First-principles data

As measured, InSb (F-43m) has a volume of 33.98 Å³/atom (diffraction).
Task: estimate the PET-OMat-S+D3(BJ) (machine-learned potential) result for zinc-blende indium(III) antimonide [F-43m].
Answer: V/N 35.2 Å^3/atom

Q: What does PET-OMat-S (machine-learned potential) give for In3NiPd [P3m1]?
A: The compression modulus is 89 GPa.

Task: estimate the HSE06 result for a neutral oxygen vacancy defect in schiavinatoite (BNbO4) (36-atom cell).
Answer: computed widest band gap in the vicinity of the Fermi level 2.446 eV and computed energy of the lowest unoccupied state relative to the highest occupied state 1.202 eV

Q: What does PBE give for a neutral indium vacancy defect in ordered In0.5Al0.5N [Pmc21] (32-atom cell)?
A: The net magnetic moment of the simulation cell (spin only) is 3 μ_B and the maximum local spin moment is 0.467 μ_B.

Q: What does PBEsol give for a 2D sheet of Mo3Se2STe3 (remark: doubtful)?
A: The E_vac − E_CBM is 3.96 eV.

Task: estimate the LDA result for the (010) surface of FeB4 [Pnnm] (10.5 Å film) (remark: doubtful).
Answer: electronic DOS in a window of about ±0.2 eV centered on the Fermi energy 0.252 states/eV per atom

Q: What does PBE+D3(BJ) give for a phosphorus atom occupying a selenium lattice site (site 1 of 3) in MoTiSSe3 [P3m1] (1 in 12)?
A: The a-axis length is 3.306 Å, the cell length c is 12.29 Å, the average distance from the impurity site to the 3 nearest atoms is 2.416 Å and the relative change in volume per atom is -1.301 %.

Task: estimate the PBEsol result for a (10-10) slab of alpha-sodium disulfide (17.6 Å film).
Answer: surface energy σ 0.48 J/m²

Task: estimate the r2SCAN result for a (100) slab of ordered Sn0.5Si0.5O2 [Pmn21] (8.9 Å film).
Answer: ionisation energy 6.63 eV

Measurements on C (phase not stated) find a density of 2.26 g/cm³ (293 K).
Task: estimate the rev-vdW-DF2 result for carbon [R-3m].
Answer: a-axis length 2.465 Å, cell length c 20.48 Å, ρ 2.220 g/cc, average distance from each atom to its closest neighbor 1.423 Å and average interlayer spacing 3.414 Å

Q: What does PBE+D3(BJ) give for a 2D sheet of PtSnS4 [C2/m] (3 layers)?
A: The computed energy gap is 0.87 eV.

Q: What does PBEsol give for Y2ScGaAlN5 [Cm]?
A: The V/N is 11.8 Å^3/atom.

Task: estimate the PET-OMat-S (machine-learned potential) result for the neutral oxygen self-interstitial in cassiterite (stannic oxide) (24-atom cell, Sn-rich).
Answer: defect formation enthalpy ΔHf 4.88 eV

Q: What does MACE-MPA-0 (machine-learned potential) give for S substituting for Cl in CsRbCl2 [P4/mmm] (1 in 16)?
A: The substitution energy is 3.03 eV.

Task: estimate the r2SCAN result for AgFe3 [Pm-3m].
Answer: magnetization M 2.09 μB/atom

Task: estimate the r2SCAN result for an antimony atom occupying a lead lattice site in Nb2PbSrO6 [Fm-3m] (1 in 4) (remark: doubtful: the cell's symmetry or starting geometry may have kept it from a lower structure).
Answer: a-axis length 8.095 Å, average distance from the impurity site to the 12 nearest atoms 2.970 Å and relative change in volume per atom -0.012 %

Task: estimate the PBE result for a (11-20) slab of manganese bismuth [P63/mmc] (6.5 Å film).
Answer: average distance from each atom to its closest neighbor 2.824 Å, film thickness t from the outermost nuclear positions 4.338 Å and minimum distance between any two atoms 2.779 Å

Task: estimate the PBEsol result for Cd3ZnTeS3 [R3m].
Answer: ρ 5.114 g/cc, average distance from each atom to its closest neighbor 2.452 Å, a-axis length 8.277 Å, cell length c 10.28 Å, average distance between Te and its 4 nearest neighbours 2.699 Å and average distance between S and its 4 nearest neighbours 2.503 Å

Task: estimate the PET-OMat-S (machine-learned potential) result for Sn3SiGe4 [P-43m].
Answer: V/N 27.8 Å^3/atom

Q: What does PBEsol give for a tin atom occupying a phosphorus lattice site in Ga4N3P [P3m1] (1 in 4) (remark: doubtful: it includes the strain energy of another functional's geometry)?
A: The substitution energy is 2.07 eV.

Q: What does LDA give for a (100) surface slab of manganese phosphide (about 8 Å thick, with Te for the outermost P)?
A: The electronic DOS in a window of about ±0.2 eV centered on the Fermi energy is 0.690 states/eV per atom, the spin polarization around the Fermi energy is -34.06 % and the maximum local spin moment is 3.045 μ_B.

Task: estimate the PBE result for thortveitite-type cadmium pyrovanadate (remark: doubtful).
Answer: angle β between the conventional lattice vectors a and c 103.8 degrees

Experiment gives SiO2 (P3221) a = 4.914, c = 5.406 Å (low quartz, 298 K, synthetic, containing Li and Al in solid solution).
Q: What does PBEsol give for alpha-quartz silicon dioxide?
A: The a-axis length is 4.950 Å and the cell length c is 5.442 Å.

Experiment gives the (111) surface of Ni (Fm-3m) a work function of 5.3 eV ((111) face).
Q: What does LDA give for a (111) slab of γ-nickel (4.0 Å film)?
A: The work function is 5.47 eV.